{"formula": "InGa3Te2Se2", "sg": "P3m1", "xc": "DFT-LDA", "softest optical mode frequency at q = 0 (negative if unstable) [cm⁻¹]": 19.05}
{"formula": "lithium bismuthate", "sg": "#148", "case": "on the lattice of LiNbO3", "xc": "DFT (PBEsol)", "remark": "without LO-TO splitting", "ω_max(Γ) [cm⁻¹]": 607}
{"formula": "ordered MgSi0.5Ge0.5O3", "sg": "#146", "case": "+1.5% biaxial strain in the (0001) plane", "xc": "DFT-LDA", "softest optical mode frequency at q = 0 (negative if unstable) [cm⁻¹]": 245.1, "average high-frequency dielectric constant": 3.405, "orientationally averaged refractive index in the long-wavelength limit": 1.845, "ne − no": -0.091}
{"formula": "rhombohedral LaFeO3", "sg": "R-3c", "case": "-4.5% biaxial strain in the (0001) plane", "xc": "CHGNet 0.3.0 (machine-learned potential)", "strain energy per atom [meV/atom]": 42.26, "direction-averaged in-plane stress σip (positive for tension) [GPa]": -12.18}
{"formula": "BC2N", "sg": "#25", "case": "-0.75% biaxial strain in the (100) plane", "xc": "DFT (PBE)", "strain energy per atom [meV/atom]": 2.263, "direction-averaged in-plane stress σip (positive for tension) [GPa]": -7.719}
{"formula": "Au2NiPt", "sg": "#10", "case": "on the lattice of PtPdAu2", "xc": "DFT (PBE)", "remark": "doubtful", "electronic density of states near the Fermi level (within about 0.4 eV) [states/eV per atom]": 0.999, "spin polarization ratio near the Fermi energy [%]": -48.08}
{"formula": "NbWS2Se2", "sg": "#156", "xc": "GFN1-xTB (tight binding)", "remark": "doubtful: it relaxed to a cell whose proportions differ from the given one's by over 8%", "elastic stiffness coefficient c33 [GPa]": 108.5, "elastic stiffness coefficient c44 [GPa]": 4.56, "Poisson's ratio (Voigt–Reuss–Hill average)": 0.328}
{"formula": "Co3Pd3GeSi2", "sg": "#174", "case": "spins ferromagnetic", "xc": "DFT (PBE)", "volume per atom [Å³ per atom]": 13}
{"formula": "WNb", "sg": "#65", "case": "-0.75% uniaxial strain along [010]", "xc": "DFT (PBE)", "volume per atom [Å³ per atom]": 17}
{"formula": "In2Zn3S6", "sg": "#156", "case": "+2.4% biaxial strain in the (0001) plane", "xc": "PBE+D3(BJ)", "lattice parameter a [Å]": 3.956, "lattice parameter c [Å]": 17.77, "ρ [g/cm³]": 4.262, "average nearest-neighbor distance [Å]": 2.395, "minimum first-shell coordination distance d_min of In [Å]": 2.460, "maximum first-shell In–neighbour separation r_max [Å]": 2.691, "experiment": "unstrained In2Zn3S6 (P3m1): a = 3.87, c = 18.9 Å (X-ray diffraction); unstrained In2Zn3S6 (hexagonal): density 4.23 g/cm³"}
{"formula": "cubic PrO2", "case": "at 4 GPa", "xc": "DFT (PBEsol)", "volume per atom [Å³ per atom]": 13, "experiment": "PrO2 (Fm-3m) at ambient pressure: volume 13.08 Å³/atom (diffraction)"}
{"formula": "PbSrBr4", "sg": "#129", "xc": "r2SCAN+D3(BJ)", "volume per atom [Å³ per atom]": 32}
{"formula": "AlGa3TlP5", "sg": "#160", "xc": "GFN1-xTB (tight binding)", "volume per atom [Å³ per atom]": 24}
{"formula": "ordered GeS0.5Se0.5", "case": "two-dimensional crystal, +1% biaxial strain in its plane", "xc": "DFT (PBE)", "strain energy per atom [meV/atom]": 1.241, "average in-plane stress σ2D (+ tensile, − compressive) [N/m]": 0.461}
{"formula": "antiperovskite GaFe3C", "xc": "PET-OMat-S (machine-learned potential)", "softest optical mode frequency at q = 0 (negative if unstable) [cm⁻¹]": 157.0}
{"formula": "MoSnCaO6", "sg": "#149", "xc": "SevenNet-0 (machine-learned potential)", "incompressibility [GPa]": 89}